crystal & symmetry & case & functional & remark & result & expt. \\
\hline
CuO & P4$_2$/mmc & - & PET-MAD-S 1.6 (machine-learned potential) & - & mean atomic volume 10.7 Å³ per atom & CuO (C2/c): volume 10.13 Å³/atom (diffraction) \\
Ni$_2$MnIn & Fm-3m & - & GGA-PBE & - & theoretical band gap 0.00 eV & - \\
WMoO$_6$ & P2$_1$ & - & r²SCAN & doubtful & conduction-band effective mass 0.53 mₑ & - \\
ordered Cs0.5Na0.5Cl & R-3m & (0001) biaxial strain, ε = +3% & DFT-LDA & - & theoretical band gap 4.42 eV & - \\
WVSeTe$_3$ & P3m1 & constrained to the WMoSeTe$_3$ lattice & optB88-vdW & doubtful & density of electronic states g(E) within roughly 0.2 eV on either side of the Fermi level 0.247 states/eV per atom; spin polarization near the Fermi level -43.48 % & - \\
KGeI$_2$Br & P4/mmm & - & AM05 & without LO-TO splitting & highest Γ-point phonon frequency 74 cm^-1 & - \\
CuCdSn2O4 & Amm2 & - & GGA-PBE & doubtful & largest local spin magnetic moment μ$_{spin}$ 0.513 Bohr magnetons & - \\
LiCaPb & P-6m2 & - & r²SCAN & - & density of electronic states g(E) within roughly 0.2 eV on either side of the Fermi level 0.368 states/eV per atom & - \\